First-principles data

| crystal | space group | system | theory | remark | result | measured |
|---|---|---|---|---|---|---|
| VZrN$_2$ | #166 | at 6 GPa | BLYP | - | electronic density of states near the Fermi level (within about 0.2 eV) 0.546 states/eV per atom; mean magnitude of the group velocity on the Fermi surface 3.938 10⁵ m/s | - |
| scheelite-type strontium tungstate | - | uniaxial strain ε = +3.6% along [001] | HSE06@PBE | - | theoretical VBM–CBM gap 6.26 eV | - |
| NbLi$_2$SbO$_6$ | #146 | - | HSE06@PBE | - | theoretical minimum direct band gap 4.754 eV | - |
| AlInSc$_2$N$_4$ | #166 | (0001) biaxial strain, ε = +2.4% | PET-OMat-S+D3(BJ) (machine-learned potential) | - | average volume per atom 11.2 Å³ per atom | - |
| Sn$_2$Pb$_3$S$_7$ | #139 | - | DFT (LDA) | doubtful: it includes the strain energy of another functional's geometry | enthalpy of formation -0.42 eV atom⁻¹ | - |
| Fe$_3$Mn | #123 | - | AM05 | - | electronic density of states near the Fermi level (within about 0.2 eV) 1.069 states/eV per atom; mean magnitude of the group velocity on the Fermi surface 2.419 10⁵ m/s; spin polarization near E$_F$ 41.56 %; largest atomic spin magnetic moment 2.285 μ_B | - |
| CoMn | #187 | uniaxial strain ε = -1.5% along [0001] | TPSS | - | electronic density of states near the Fermi level (within about 0.2 eV) 1.271 states/eV per atom; mean magnitude of the group velocity on the Fermi surface 3.195 10⁵ m/s | - |
| GaAlSc$_4$N$_6$ | #12 | (001) biaxial strain, ε = +2.4% | DFT-PBE | - | harmonic mean of the directional hole effective masses 0.434 mₑ; E$_{strain}$ 17.02 meV/atom; average in-plane stress (tensile positive) 10.45 GPa | - |
| cubic PbTiO3 | Pm-3m | - | DFT-PBE | - | theoretical VBM–CBM gap 1.63 eV | - |
| BaPbTi2O6 | Imm2 | - | PBE0 | - | theoretical minimum direct band gap 4.789 eV | - |
| LiK$_3$Ge$_4$ | #62 | - | mBJ | - | harmonic mean of the directional hole effective masses 1.559 mₑ | - |
| AlGa$_2$In$_2$P$_5$ | #160 | under biaxial strain of -3.6% in the (0001) plane, other dimensions fixed | PET-OMat-S (machine-learned potential) | - | E$_{strain}$ 33.42 meV/atom; average in-plane stress (tensile positive) -6.983 GPa | - |
| stannite copper cobalt tin selenide | - | (110) biaxial strain, ε = +2.4% | DFT-PBEsol | - | average volume per atom 22.4 Å³ per atom | unstrained Cu2CoSnSe4 (I-42m): volume 22.72 Å³/atom (diffraction) |
| L10 PtNi | #123 | alternating spin-up and spin-down (100) planes | DFT-PBEsol | - | electronic density of states near the Fermi level (within about 0.4 eV) 1.724 states/eV per atom; largest atomic spin magnetic moment 0.000 μ_B; relative energy E$_{rel}$ (FM-initialized state taken as zero) 17.88 meV per Ni atom | Ni0.5Pt0.5 (alloy, Fm-3m): ordered moment 0.28 μB (for Ni, magnetic diffuse neutron scattering) |
| ZnCuO$_2$ | #129 | - | DFT-PBE | doubtful | electronic density of states near the Fermi level (within about 0.2 eV) 0.248 states/eV per atom | - |
| PbSi$_9$ | #82 | +5.4% shear deformation between [110] and [001] | DFT-r2SCAN | - | mean nearest-neighbor separation 2.366 Å; shortest center-to-vertex distance in the Pb coordination polyhedron 2.606 Å; distance from lead to the furthest atom in its first coordination sphere 2.655 Å | - |
| PdTiSi$_2$ | #123 | - | DFT-PBE | - | electronic density of states near the Fermi level (within about 0.2 eV) 0.498 states/eV per atom; mean magnitude of the group velocity on the Fermi surface 4.325 10⁵ m/s | - |
| zinc-blende CdS | F-43m | - | GW (G₀W₀@PBEsol) | - | theoretical VBM–CBM gap 1.89 eV | band gap 2.42 eV (sphalerite, 298 K) |
| SiCO4 | P21 | - | DFT-r2SCAN | - | enthalpy of formation -1.95 eV atom⁻¹ | - |
| Na3Bi2 | C2/c | - | PBE+D3(BJ) | doubtful | electronic density of states near the Fermi level (within about 0.2 eV) 0.293 states/eV per atom | - |
| Zn$_3$Mg$_3$S$_5$Se | #156 | - | PET-OMat-S (machine-learned potential) | - | min. optical phonon freq. at Γ (imag. as negative) 32.70 cm⁻¹ | - |
| Co4Rh3Al7 | P3m1 | - | DFT-PBE | - | electronic density of states near the Fermi level (within about 0.4 eV) 0.833 states/eV per atom; spin polarization near E$_F$ -22.97 %; largest atomic spin magnetic moment 1.343 μ_B | - |
| Ti$_2$FeAs$_2$O$_{10}$ | #14 | - | DFT-r2SCAN | - | largest atomic spin magnetic moment 3.680 μ_B | - |
| NbZr$_3$C$_4$ | #166 | (0001) biaxial strain, ε = -1% | DFT-PBEsol | - | unit-cell parameter a 3.227 Å; c-axis length 32.17 Å; ρ 7.118 g cm⁻³; mean nearest-neighbor separation 2.282 Å; shortest center-to-vertex distance in the Nb coordination polyhedron 2.244 Å; distance from niobium to the furthest atom in its first coordination sphere 2.244 Å | - |
| GeSiO$_4$ | #173 | at 12 GPa | DFT-PBE | - | average volume per atom 14.1 Å³ per atom | - |
| Li2CdSiSe4 | I-4 | - | DFT-r2SCAN | - | theoretical minimum direct band gap 3.044 eV | - |
| CoVSi | #216 | - | MACE-MPA-0 (machine-learned potential) | - | aggregate compressional wave velocity V$_P$ 7.208 km s⁻¹; v$_t$ (polycrystal) 3.618 km s⁻¹; elastic-constant Debye temperature T$_D$ 505.5 K | - |
| AgMg | #156 | - | SevenNet-0 (machine-learned potential) | - | average volume per atom 19.4 Å³ per atom | AgMg (Pm-3m): volume 18.16 Å³/atom (diffraction) |
| Sn$_7$Si$_5$ | #156 | at 0.5 GPa | DFT-PBE | - | average volume per atom 29.4 Å³ per atom | - |
| Zn$_2$AgCo | #123 | (001) biaxial strain, ε = -1% | DFT-PBEsol | - | mean magnitude of the group velocity on the Fermi surface 4.513 10⁵ m/s | - |
| NiPdTe$_4$ | #10 | - | vdW-DF-C09 | - | average volume per atom 23.5 Å³ per atom | - |
| LuYTa2O8 | C2 | - | RPBE | - | harmonic mean of the directional hole effective masses 1.892 mₑ | - |